ordered Mg0.5Zn0.5Te [P-4m2] ((001) in-plane biaxial strain of -2.25%) was studied in r2SCAN+D4, where its volume equals 30.1 Å³/atom.
Within HSEsol, Hf2Ti2O [P4/mmm] (+2% uniaxial strain along [110]) is found to have a volume of 15.9 Å³/atom.
ordered In0.4Ga0.2Al0.4Sb [R3m] was studied in PET-MAD-S 1.6 (machine-learned potential), where its volume equals 31.5 Å³/atom.
InPS2Se2 [C2] was studied in DFT (r2SCAN), where its volume equals 27.0 Å³/atom.
Ag8CuNi [Cmmm] was studied in DFT (PBEsol), where its volume equals 15.5 Å³/atom.
In experiments on PtS2 (P-3m1), the volume is 18.26 Å³/atom (diffraction). Within r2SCAN+D3(BJ), 1T-PtS2 [P-3m1] is found to have a volume of 18.5 Å³/atom.
Within hybrid DFT (HSE06), BaLaCuS4 [I4mm] is found to have a volume of 22.3 Å³/atom.
GaAl2N3 [P-3m1] (at a pressure of 6 GPa) was studied in DFT (r2SCAN), where its volume equals 8.4 Å³/atom.
In experiments on unstrained MgGeO3 (C2/c), the volume is 10.88 Å³/atom (293 K, diffraction). Within SevenNet-0+D3(BJ) (machine-learned potential), MgGeO3 [P2_1/m] ((001) in-plane biaxial strain of +3.6%) is found to have a volume of 12.6 Å³/atom.
Within OFR2, Fr2LuAgBr6 [Fm-3m] is found to have a volume of 33.7 Å³/atom.
YHfPtPd [F-43m] was studied in MACE-MPA-0 (machine-learned potential), where its volume equals 19.8 Å³/atom.
Ag2MnSbS4 [I-42m] was studied in hybrid DFT (HSE06), where its volume equals 24.5 Å³/atom.
ordered PbSe0.5S0.25Te0.25 [Cm] (ε_[001] = -1%, uniaxial) was studied in DFT (PBEsol), where its volume equals 28.8 Å³/atom.
CsRbSe [P4/nmm] was studied in DFT (r2SCAN), where its volume equals 42.9 Å³/atom.
ordered Ba2Si0.5Ge0.5S2Se2 [Pm] (ε_[010] = +1.5%, uniaxial) was studied in DFT (r2SCAN), where its volume equals 29.6 Å³/atom.
TiMnCoSn [F-43m] ((001) in-plane biaxial strain of +1.5%) was studied in hybrid DFT (HSE06), where its volume equals 13.8 Å³/atom.
Within hybrid DFT (HSE06), W2GeP [P4mm] is found to have a volume of 14.4 Å³/atom.
ordered Ba0.75Sr0.25PtNi [Pmm2] was studied in vdW-DF2, where its volume equals 22.1 Å³/atom.
Be2Cd3Se2Te3 [Imm2] (at a pressure of 2 GPa) was studied in DFT (r2SCAN), where its volume equals 26.4 Å³/atom.
Within DFT (PBEsol), Ti2V [Cmcm] is found to have a volume of 15.4 Å³/atom.
Measurements on unstrained Cu3Sn (Pmmn) find a volume of 14.05 Å³/atom (diffraction). Within hybrid DFT (HSE06), ε-Cu3Sn [Pmmn] (+1.6% biaxial strain in the (001) plane) is found to have a volume of 14.6 Å³/atom.
Mn2GaSi [P4/mmm] was studied in optPBE-vdW, where its volume equals 12.6 Å³/atom.
Zr2Ti4CuAgN2 [I4/mmm] was studied in hybrid DFT (HSE06), where its volume equals 14.9 Å³/atom.
In the lab, unstrained GaN (P63mc) shows a volume of 11.52 Å³/atom (diffraction). Within BEEF-vdW, beta-GaN ((110) in-plane biaxial strain of +3%) is found to have a volume of 12.4 Å³/atom.
Within DFT (r2SCAN), HfTaN [Pmn2_1] is found to have a volume of 14.2 Å³/atom.
Within DFT (r2SCAN), MgZn3W4O16 [P2] is found to have a volume of 10.9 Å³/atom.
TaPd [P4/nmm] ((001) in-plane biaxial strain of -3%) was studied in hybrid DFT (HSE06), where its volume equals 16.0 Å³/atom.
BaYB2O6 [R-3] was studied in rMS-RPBEl, where its volume equals 15.0 Å³/atom.
CsLaO2 [R3m] was studied in DFT (r2SCAN), where its volume equals 21.3 Å³/atom.
Within hybrid DFT (HSE06), MoCu2Ni [P4/mmm] (remark: doubtful: a missing or small moment may come from starting with too little spin, or none) is found to have a volume of 12.7 Å³/atom.
In the lab, unstrained AgAlO2 (P63/mmc) shows a volume of 11.09 Å³/atom (diffraction). Within OFR2, α-AgAlO2 ((0001) in-plane biaxial strain of +0.8%) is found to have a volume of 11.1 Å³/atom.
Pb3Hf2O7 [I4/mmm] was studied in revPBE0, where its volume equals 15.1 Å³/atom.